tetragonal Mn$_3$Fe$_6$PdNi$_2$ in P4mm, Ge substitutional on Ni (next to 8 Fe and 4 Mn), 1-in-8 replacement / DFT-PBEsol (remark: doubtful: the cells may be in different spin or electronic states, so their differences needn't come from the stated change) / energy of substitution -0.7 eV
Ca3Ag2 in P4/mbm, (100) surface, 16.0 Å film / HSE12s+SOC / calculated bandgap 0.0 eV
orthorhombic Sr$_4$SiGe$_3$ in Pmm2, Al substitutional on Ge (site 1 of 3), 1-in-12 replacement / rev-vdW-DF2 / density of electronic states g(E) within roughly 0.4 eV on either side of the Fermi level 0.398 states/eV per atom
orthorhombic Ba$_3$Ge$_4$ in Immm, (010) facet, 12.4 Å slab / DFT-r2SCAN / density of electronic states g(E) within roughly 0.2 eV on either side of the Fermi level 0.446 states/eV per atom
tetragonal SrPd$_2$P$_4$ in I4/mmm / DFT-HSE06 (remark: doubtful: it includes the strain energy of another functional's geometry) / ΔE$_f$ -0.7 eV per atom
monoclinic Ag$_4$Cu$_3$ in C2/m, (001) facet, 15.1 Å slab / DFT-PBEsol / surface energy per unit area 1.2 J m-2
Sr5AgZn4 in P4/mmm / HISS / calculated bandgap 0.0 eV
monoclinic Ca$_2$Pd$_6$Ga in C2/m / HSEsol / density of electronic states g(E) within roughly 0.4 eV on either side of the Fermi level 0.265 states/eV per atom
rhombohedral Y$_2$Rh$_3$Si in R$\bar{3}$m, neutral Si vacancy, supercell of 24 atoms / DFT-HSE06 / density of electronic states g(E) within roughly 0.4 eV on either side of the Fermi level 0.373 states/eV per atom
trigonal SrAgCu$_2$Sb$_2$ in P$\bar{3}$m1, (10$\bar{1}$0) facet, 3.8 Å slab / DFT-PBEsol / surface energy per unit area 0.9 J m-2
SrLaAgIn in F-43m / DFT-PBEsol / volume 29 Å^3/atom
tetragonal MgY$_2$Au in P4/mmm, (110) facet, 7.8 Å slab / mBEEF (remark: doubtful: it includes the strain energy of another functional's geometry) / surface energy per unit area 1.0 J m-2
α-HGaO2 in Pnma / DFT-r2SCAN / ΔE$_f$ -1.7 eV per atom; vs experiment: formation enthalpy -705.1 kJ/mol (powder, from solubility measurements and heat-capacity entropy)
hexagonal Mn$_3$Sn in P6$_3$/mmc, Lu substitutional on Sn, 1-in-6 replacement / DFT-r2SCAN (remark: doubtful: the cell isn't fully relaxed) / density of electronic states g(E) within roughly 0.4 eV on either side of the Fermi level 0.713 states/eV per atom / spin polarisation of the electronic states near the Fermi level -43.78 % / total spin moment m$_s$ of the cell 64.98 μ_B / maximum local spin moment 3.732 μ_B
monoclinic RbAlSe$_2$ in C2/c / DFT-HSE06 / median optical transition energy 7.500 eV
K4Re2OCl10 in Fmmm / DFT-HSE06 (remark: not the ground state; doubtful) / calculated max. energy gap near E$_F$ 1.167 eV
triclinic VTeSe$_4$ in P$\bar{1}$, 2D sheet, 1-layer / PBEsol+DMFT / highest long-lived on-site d-electron moment in the paramagnetic (PM) phase 0.174 μ_B / instantaneous d-shell moment (maximum over sites) 1.796 μ_B / quasi-particle mass in units of the bare band mass 1.096
orthorhombic PuRuB$_4$ in Cmmm, Sc substitutional on Pu, 1-in-4 replacement / DFT-PBEsol (remark: not the ground state) / lattice parameter along the a axis 7.285 Å / b lattice parameter 9.316 Å / cell length c 3.448 Å / average bond length at the dopant site (18 nearest neighbors) 2.747 Å / per-atom volume change ΔV/V$_0$ -1.661 %
trigonal Cd$_7$HgS$_2$Se$_6$ in P3m1, neutral Hg-on-S antisite (next to 3 Cd and 1 Hg), supercell of 32 atoms / GAM / total spin moment m$_s$ of the cell 0.099 μ_B / maximum local spin moment 0.011 μ_B
T′-lanthanum cuprate, Se substitutional on Cu, 1-in-5 replacement / DFT-HSE06 / energy of substitution 0.5 eV
hexagonal KPb$_2$C$_2$O$_6$F in P6$_3$/mmc, 2D sheet, 2-layer / r2SCAN+rVV10 / directionally averaged hole effective mass (harmonic mean) 1.916 m_e
cubic CaPtPdIn in F$\bar{4}$3m / DFT-HSE06 (remark: doubtful: it includes the strain energy of another functional's geometry) / ΔE$_f$ -0.8 eV per atom
trigonal BaCaZn$_2$Sn$_2$ in P$\bar{3}$m1, neutral Ba vacancy, supercell of 24 atoms / DFT-r2SCAN (remark: doubtful) / density of electronic states g(E) within roughly 0.4 eV on either side of the Fermi level 0.385 states/eV per atom
RbK2LaI6 in R3, neutral La-on-K antisite (site 2 of 2), 30-atom cell / r2SCAN+D3(BJ)-ATM / calculated max. energy gap near E$_F$ 3.360 eV / calculated E$_{gap}$ (HOMO-LUMO) 0.237 eV